Computed values

* zinc-blende HgSe [F-43m]: DFT (PBEsol) mean atomic volume 29.0 Å³ per atom [observed: volume = 28.15 Å³/atom (diffraction)]
* As2CaMg2 [P-3m1]: DFT-LDA mean atomic volume 22.5 Å³ per atom [observed: volume = 23.26 Å³/atom (diffraction)]
* ordered Si0.5Sn0.5 [P-6m2], +1.5% biaxial strain in the (0001) plane: GFN1-xTB (tight binding) mean atomic volume 27.7 Å³ per atom
* rock-salt YAs [Fm-3m]: PET-OMAD-S (machine-learned potential) mean atomic volume 23.8 Å³ per atom [observed: volume = 24.21 Å³/atom (diffraction)]
* LaYNb2O8 [C2]: DFT (PBE) mean atomic volume 13.5 Å³ per atom
* KLiSe [P4/nmm], -0.75% biaxial strain in the (110) plane: AM05 mean atomic volume 24.1 Å³ per atom [observed: unstrained KLiSe (P4/nmm): volume = 24.62 Å³/atom (diffraction)]
* rock-salt BaS, -0.5% biaxial strain in the (001) plane: PET-OMAD-S (machine-learned potential) mean atomic volume 31.7 Å³ per atom [observed: unstrained BaS (Fm-3m): volume = 32.58 Å³/atom (diffraction)]
* ordered Sc0.5In0.5N [P-4m2], -1% biaxial strain in the (001) plane: rSCAN mean atomic volume 14.9 Å³ per atom